- Rb3Ce3PaTe8 (R-3m): r2SCAN+rVV10 site moments (Ce) 1.04 μB, site moments (Pa) 1.04 μB
- Ca2FeO4 (Pbam): r2SCAN+U site moments (Fe) 3.34 μB
- trigonal PuICl (P3m1): r2SCAN+rVV10 site moments (Pu) 5.23 μB, site moments (I) -0.04 μB
- hexagonal LaSc$_2$Ni$_9$ intermetallic (P6$_3$/mmc): DFT (r2SCAN) site moments (La) -0.04 μB, site moments (Sc) -0.07 μB
- Hf4AlBi2 intermetallic (I4/mcm): DFT (r2SCAN) site moments (Hf) 0.25 μB
- tetragonal Fe$_2$Pt$_3$Cu intermetallic (P4/mmm): DFT (r2SCAN) site moments (Fe) 3.31 μB
- tetragonal Cs$_3$Ta$_2$OCl$_{10}$ (I4/mmm): r2SCAN+rVV10 site moments (Ta) 0.18 μB, site moments (O) -0.05 μB
- triclinic Na$_2$CuHgF$_8$ (sodium copper mercury fluoride) (P-1): DFT (r2SCAN) site moments (Hg) 0.33 μB
- trigonal MgNiMnF$_6$ (magnesium nickel manganese fluoride) (P-31c): r2SCAN+U site moments (Ni) -1.74 μB, site moments (Mn) 4.31 μB
- orthorhombic RbCoPaS$_3$ (rubidium cobalt protactinium sulfide) (Cmcm): DFT (r2SCAN) site moments (Co) 1.73 μB, site moments (Pa) -0.58 μB
- trigonal Pu$_3$SeBr$_7$ (P3m1): r2SCAN+rVV10 site moments (Pu) 4.79 μB, site moments (Se) -0.10 μB
- double perovskite IrZnLa2O6: DFT (r2SCAN) site moments (Ir) 0.47 μB [expt.: ordered moment 0.87 μB (monoclinic double perovskite, for Ir, 1.8 K, neutron powder diffraction)]
- Ti6TaIn (R-3m): DFT (r2SCAN) site moments (Ta) -0.50 μB, site moments (In) -0.08 μB
- orthorhombic Pd$_3$Au intermetallic (Pmmn): DFT (r2SCAN) site moments (Au) 0.04 μB
- RbLiPuCl6 (P-31c): r2SCAN+U site moments (Pu) 3.86 μB
- orthorhombic AgNiSnS$_4$ (silver nickel tin sulfide) (Imma): DFT (r2SCAN) site moments (Ni) 0.93 μB